Calculated properties

formula, symmetry, case, measured, functional, remark, net magnetic moment μ [μB per atom]
tetragonal In2 Ni1 O4, "I4/mmm, #139", -, -, r2SCAN, -, 0.24
cubic Al1 Co1, "Pm3̄m, #221", keeping the IrAl lattice, -, LDA, -, 0.00
Cl6 Fe1 Sc1, -, "ultrathin sheet, under an in-plane biaxial strain of -1%", -, PW91, -, 0.62
MgVO3, Cmcm, -, -, PBEsol, -, 0.20
triclinic Ag4 Co1, "P1̄, #2", -, -, PBE, -, 0.00
tetragonal Cs1 Mn2 P2, "I4/mmm, #139", -, -, PBEsol, "doubtful: the run may have ended in a false, metastable or unconverged electronic or spin state", 0.71
orthorhombic Ni2 O9 Te2, "Fdd2, #43", -, -, r2SCAN, -, 0.15
hexagonal Co1 Si2, "P6/mmm, #191", -, -, PBE, doubtful, 0.03
orthorhombic Fe2 La1 Lu1 Mg2, "Pnma, #62", -, -, PBE, -, 0.49
tetragonal Ca1 Mn2 O4, "I4₁/a, #88", -, -, r2SCAN, not the ground state, 1.14
monoclinic ordered Co₂Si₀.₇₅Ge₀.₂₅, "Pm, #6", -, -, RPBE, -, 0.29
orthorhombic Cr1 F4 O4 V3, "Ama2, #40", -, -, r2SCAN, -, 0.75
tetragonal Fe1 Mn1 Ni6, "P4/mmm, #123", "(001) biaxial strain, ε∥ = +1%, ε⊥ = 0", -, PBEsol, -, 1.23
orthorhombic Al1 O2 Se2 V1, "Cmmm, #65", keeping the AlTaO₂Se₂ lattice, -, TPSS, -, 0.18
rhombohedral Cd1 Mn1 O6 Ti2, "R3, #146", +0.75% equibiaxial strain in (0001), -, LDA, -, 0.50
hexagonal Co1 Cu1, "P6̄m2, #187", -, -, WC, -, 0.83
orthorhombic O8 Ti2 V1 W1, "Cmmm, #65", -, -, optB88-vdW, not the ground state, 0.25
Mn2Ni4HgSi, R-3m, -, -, MS2, -, 1.09
Ti3CrCN3, Cm, -, -, r2SCAN, -, 0.21
WReTe4, P-6m2, -, -, PBE, -, 0.14
tetragonal F11 Li1 Sr1 V2, "I4/m, #87", -, -, r2SCAN, -, 0.00
tetragonal Al1 Co1 Cu1 Ir1, "I4̄m2, #119", -, -, LDA, -, 0.35
Mo3Fe3Sn2, Amm2, -1.2% uniaxial strain along [001], -, PBEsol, -, 0.87
β-MnB, -, -, "saturation moment per atom = 0.92 μB (10 K, vibrating sample magnetometry)", LDA, -, 0.91
Br3 Ti1, -, "ultrathin sheet, uniaxially strained by -0.75% along a shortest lattice vector", -, PBE, -, 0.25
FeCo2Pd, P4mm, -, -, PBE, -, 1.63
cubic Mn3Ga, Fm-3m, -, "Mn3Ga (cubic D0_3, Fm-3m): saturation moment per atom = 0.133 μB (film, 300 K, on V-buffered MgO, possible atomic disorder)", r2SCAN, not the ground state, 2.72
tetragonal Co4 Cu3 Fe1 Mn4 Ni4, "I4mm, #107", at p = 10 GPa, -, PBE, -, 1.27
hexagonal Fe3 Ga1 Zr2, "P6₃/mmc, #194", -, -, PBEsol, -, 0.60
trigonal Cd1 Mn1 Te2, "P3̄m1, #164", -, -, PBE, -, 1.21
tetragonal Ba2 Bi1 O6 V1, "P4/mmm, #123", -, -, PBE, -, 0.07
trigonal Cu1 Mg1 O6 Zn4, "P3m1, #156", -, -, r2SCAN, -, 0.08